We ran hybrid DFT (HSE06) on Pd₂PtAl (C2/m, monoclinic) and found that its calculated energy band gap is 0.00 eV.
We ran hybrid DFT (HSE06) on SnInSb (112̄0) (P3m1, trigonal) (6.4 Å thin film) and found that its vacuum work function is 3.95 eV.
When Zr₅Sc₄ (110) (I4/mmm, tetragonal) (6.7 Å thin film) is calculated with r2SCAN+D3(BJ)-ATM, the density of states N(E) averaged over approximately EF ± 0.2 eV is 1.769 states/eV per atom.
When the (001) surface of Y3Se2S2 (C2/m) (13.6 Å film) is calculated with BEEF-vdW, the vacuum work function is 4.03 eV.
When the (110) surface of Al2GeSe (I-42d) (10.1 Å film) is calculated with SOGGA (remark: doubtful: it includes the strain energy of another functional's geometry), the E_surf is 0.70 J m-2.
When the neutral point defect V_Cu (site 3 of 3) in Cu₅Sc₆Mg (Cmmm, orthorhombic) (36-atom simulation cell) is calculated with DFT (r2SCAN), the avg. 1NN radial relaxation around the defect (+ outward, − inward) is -0.037 Å and the maximum host-atom displacement is 0.130 Å.
We ran DFT-PBEsol on Zn₁₀Ti₇ZrHf₂ (I4mm, tetragonal) and found that its shear sound speed (polycrystalline) is 2.675 km s⁻¹ and its elastic Debye temperature θD is 356.0 K.
We ran DFT-PBEsol on Mg3Se2S (Pm) and found that its ΔHf is -1.28 eV per atom.
We ran DFT (LDA) on Ru₃Ti₅ (110) (P4/mmm, tetragonal) (4.3 Å thin film) and found that its vacuum work function is 4.02 eV.
When Mg₃CaB₁₆ (Pm, monoclinic) is calculated with HSEsol, the calculated energy band gap is 0.55 eV.
When Al substituting for Co in ScCo2ZnGe2 (P-3m1) (1 in 12) is calculated with DFT-PBEsol, the density of states N(E) averaged over approximately EF ± 0.4 eV is 0.662 states/eV per atom.
We ran DFT (r2SCAN) on the point defect Sn_Sb in TiHfSb (P4/nmm, tetragonal) (substituted fraction x = 1/8) and found that its density of states N(E) averaged over approximately EF ± 0.4 eV is 0.590 states/eV per atom.
We ran r2SCAN+D3(BJ)+SOC on Fr₃As (0001) (P6₃/mmc, hexagonal) (22.7 Å thin film) and found that its density of states N(E) averaged over approximately EF ± 0.2 eV is 0.645 states/eV per atom.
We ran DFT (r2SCAN) on the neutral point defect V_N (next to 4 Hf and 2 W) in W₃HfN₂ (P4mm, tetragonal) (24-atom simulation cell) and found that its avg. 1NN radial relaxation around the defect (+ outward, − inward) is -0.001 Å and its maximum host-atom displacement is 0.027 Å.
We ran DFT (r2SCAN) on Pd₂BaGe (112̄0) (R3̄m, rhombohedral) (13.1 Å thin film) and found that its vacuum work function is 3.04 eV.
When the point defect Al_Sn (site 2 of 4) in a sheet of Sn₄HfSSe₉ (dopant: Al, 25%) is calculated with DFT-PBEsol, the calculated HOMO-LUMO gap is 0.000 eV.
When the (100) surface of NbSiC2 (Pmn21) (4.8 Å film) is calculated with r2SCAN+D3(BJ)-ATM, the E_surf is 2.12 J m-2.
When Bi₂AuPd₃Sb₆ (R3̄, rhombohedral) is calculated with DFT-PBEsol, the B0 is 93 GPa.
When Cu₃Ag₂Co (101̄0) (P3̄m1, trigonal) (9.2 Å thin film) is calculated with DFT-PBEsol, the E_surf is 1.33 J m-2.
We ran DFT-PBEsol on Al substituting for Mg in MgLaNi2P2 (P-3m1) (1 in 4) and found that its substitution energy is -0.14 eV.
We ran hybrid DFT (HSE06) on NiNaAsO₄ (P1̄, triclinic) and found that its calculated largest energy gap near the Fermi level is 4.529 eV, its calculated HOMO-LUMO gap is 4.529 eV and its largest atomic spin magnetic moment is 1.754 μB.
When Fe₃N₂ (100) (Pnma, orthorhombic) (11.4 Å thin film) is calculated with HISS, the total magnetic moment per atom is 1.53 Bohr magnetons per atom.
When the point defect Pt_Fe in Al₂Ir₂Fe₂TiZr (P4̄m2, tetragonal) (substituted fraction x = 1/8) is calculated with r2SCAN+rVV10 (remark: doubtful), the calculated HOMO-LUMO gap is 0.000 eV.
We ran PET-OMAD-S (machine-learned potential) on Ga₄Ru₄CaSr₇ (R3m, rhombohedral) and found that its average volume per atom is 31.0 Å³ per atom.
When LuScS2Br2 (Pmm2) is calculated with MS-B86bl (remark: doubtful: it includes the strain energy of another functional's geometry), the ΔHf is -1.90 eV per atom.
We ran DFT-PBEsol on K2Po (Fm-3m) and found that its Hill-averaged shear modulus GH is 6.01 GPa, its E_Hill is 15.55 GPa, its C11 is 21.08 GPa, its C12 is 8.30 GPa and its C44 is 5.77 GPa.
When zircon-type HoPO₄ is calculated with DFT-PBEsol, the lattice constant a is 6.903 Å, the c lattice constant is 5.993 Å, the D_calc is 6.046 g/cm3, the avg. NN distance rNN is 1.675 Å and the shortest interatomic contact is 1.549 Å. Measurements on it find a = 6.892, c = 6.034 Å (powder X-ray diffraction).
When Al₃CoRu₂ (P3̄m1, trigonal) is calculated with DFT (LDA), the density of states N(E) averaged over approximately EF ± 0.4 eV is 0.742 states/eV per atom.
We ran DFT (r2SCAN) on Pt₅Se₉Te (P1, triclinic) and found that its density of states N(E) averaged over approximately EF ± 0.4 eV is 0.245 states/eV per atom.
When the (010) surface of RbHS (P21/m) (5.0 Å film) is calculated with hybrid DFT (HSE06), the height difference between the highest and lowest nuclei in the film is 3.948 Å and the shortest interatomic contact is 1.343 Å.
When a (101̄0) slab of Zr₃C₂N (~8 Å slab cut parallel to the {211} planes of the cubic parent structure) is calculated with DFT-PBEsol, the vacuum work function is 4.03 eV.
We ran hybrid DFT (HSE06) on Sc₂SiO₅ (I4₁/amd, tetragonal) and found that its calculated energy band gap is 4.52 eV.